{"formula": "La1 P12 Ru4", "sg": "Im-3", "xc": "vdW-DF2", "elastic tensor component C33 [GPa]": 232, "elastic tensor component C44 [GPa]": 89.0, "elastic tensor component C66 [GPa]": 89.0}
{"formula": "rhombohedral LaAlO3", "xc": "rVV10", "elastic tensor component C33 [GPa]": 365, "elastic tensor component C44 [GPa]": 109, "elastic tensor component C66 [GPa]": 94.6, "measured": "C33 411 GPa (Brillouin scattering and ultrasound), C44 121 GPa (Brillouin scattering and ultrasound), C66 93 GPa (Brillouin scattering and ultrasound)"}
{"formula": "Ca2 N1", "sg": "R-3m", "xc": "DFT (PBEsol)", "elastic tensor component C33 [GPa]": 56.6, "elastic tensor component C44 [GPa]": 3.5, "elastic tensor component C66 [GPa]": 38.1}
{"formula": "Al", "sg": "Fm-3m", "xc": "DFT (r2SCAN)", "elastic tensor component C33 [GPa]": 144, "elastic tensor component C44 [GPa]": 47.4, "elastic tensor component C66 [GPa]": 47.4, "measured": "C44 28.5 GPa (single crystal, 293 K, ultrasonic)"}
{"formula": "BaB6", "sg": "Pm-3m", "xc": "r2SCAN+D4", "elastic tensor component C33 [GPa]": 404, "elastic tensor component C44 [GPa]": 117, "elastic tensor component C66 [GPa]": 117}
{"formula": "alpha-Bi2Te3", "xc": "HSE06+D3", "elastic tensor component C33 [GPa]": 54.8, "elastic tensor component C44 [GPa]": 37.5, "elastic tensor component C66 [GPa]": 32.2, "measured": "C33 52 GPa (Brillouin scattering near the c axis), C44 27.38 GPa (single crystal, 300 K, sound velocity), C66 23.35 GPa (single crystal, 300 K, sound velocity)"}
{"formula": "gamma TiAl", "xc": "MS2", "elastic tensor component C33 [GPa]": 170, "elastic tensor component C44 [GPa]": 119, "elastic tensor component C66 [GPa]": 50.2}
{"formula": "bismuthinite (Bi2S3)", "sg": "Pnma", "xc": "vdW-DF3-opt2", "elastic tensor component C33 [GPa]": 69.1, "elastic tensor component C44 [GPa]": 33.0, "elastic tensor component C66 [GPa]": 10.0}
{"formula": "Ga1 Li1 O2", "sg": "Pna2_1", "xc": "revPBE", "elastic tensor component C33 [GPa]": 144, "elastic tensor component C44 [GPa]": 48.2, "elastic tensor component C66 [GPa]": 50.6}
{"formula": "Br1 Na1 O3", "sg": "P2_13", "xc": "BEEF-vdW", "elastic tensor component C33 [GPa]": 44.9, "elastic tensor component C44 [GPa]": 14.6, "elastic tensor component C66 [GPa]": 14.6, "measured": "C44 15.23 GPa (single crystal, 298 K)"}
{"formula": "skutterudite CoAs3", "sg": "Im-3", "xc": "r2SCAN+rVV10", "elastic tensor component C33 [GPa]": 278, "elastic tensor component C44 [GPa]": 90.3, "elastic tensor component C66 [GPa]": 90.3}
{"formula": "Be", "sg": "P63/mmc", "xc": "DFT (LDA)", "elastic tensor component C33 [GPa]": 408, "elastic tensor component C44 [GPa]": 175, "elastic tensor component C66 [GPa]": 151, "measured": "C33 342.2 GPa (hexagonal, single crystal, 75 K), C44 166.2 GPa (hcp, single crystal, lowest temperature with data), C66 136 GPa (single crystal)"}